## monoclinic KTi(SO4)2·H2O [P21/m]
r²SCAN+U results
site-projected magnetic moment of Ti: 0.73 μB

## monoclinic Na3LiPu2S6 [C2/m]
r2SCAN meta-GGA results
site-projected magnetic moment of Pu: 4.02 μB

## monoclinic CoV2O6 (cobalt metavanadate) [C2/c]
r²SCAN+U results
site-projected magnetic moment of Co: 2.58 μB
site-projected magnetic moment of V: 0.05 μB
observed: CoV2O6 (C2/m): ordered moment = 4.77 μB (for Co, including a large orbital part, at 4 K, by neutron diffraction, on a powder)

## tetragonal FeNi2Zn [I4/mmm]
r2SCAN meta-GGA results
site-projected magnetic moment of Fe: 3.11 μB
site-projected magnetic moment of Ni: 0.64 μB
site-projected magnetic moment of Zn: -0.04 μB

## orthorhombic CoNi2Zn [Cmmm]
r2SCAN meta-GGA results
site-projected magnetic moment of Co: 2.06 μB
site-projected magnetic moment of Ni: 0.47 μB

## KSrFeCl5 [C2/c]
r²SCAN+U+rVV10 results
site-projected magnetic moment of Fe: 3.52 μB

## tetragonal LaCoCuGe2 [I-4m2]
r2SCAN meta-GGA results
site-projected magnetic moment of Co: 1.66 μB
site-projected magnetic moment of Cu: 0.06 μB

## orthorhombic ZrMnFe [Imma]
r2SCAN meta-GGA results
site-projected magnetic moment of Zr: -0.83 μB
site-projected magnetic moment of Mn: 2.85 μB
site-projected magnetic moment of Fe: 2.29 μB